Calculations on In₃AlN₃P (space group P3m1) with r2SCAN yield a cell parameter a of 3.560 angstrom and a c lattice constant of 11.94 angstrom. Calculations on F substituting for O (next to 3 Mg and 3 Zn) in MgZn3O4 (space group P21/m) (1 in 16) with HSE06 yield a calculated largest energy gap near the Fermi level of 2.812 eV and a calculated HOMO-LUMO gap of 0.000 eV. Experiment gives Mg0.25Zn0.75O (alloy, wurtzite, P63mc) a band gap of 3.8 eV (film, 300 K, optical absorption). Calculations on a sheet of Pt2S3Se (space group C2/m) (2 layers) with r2SCAN+D3(BJ) yield a VBM depth below vacuum of 5.9 eV. With PBEsol+DMFT, we obtain for Al substituting for Ni (site 5 of 5) in Co3Ni5Cu2 (space group P3m1) (20% Al) a largest long-lived d-shell local moment in the paramagnetic state of 1.124 μB and a maximum instantaneous local moment of a d shell of 1.724 μB.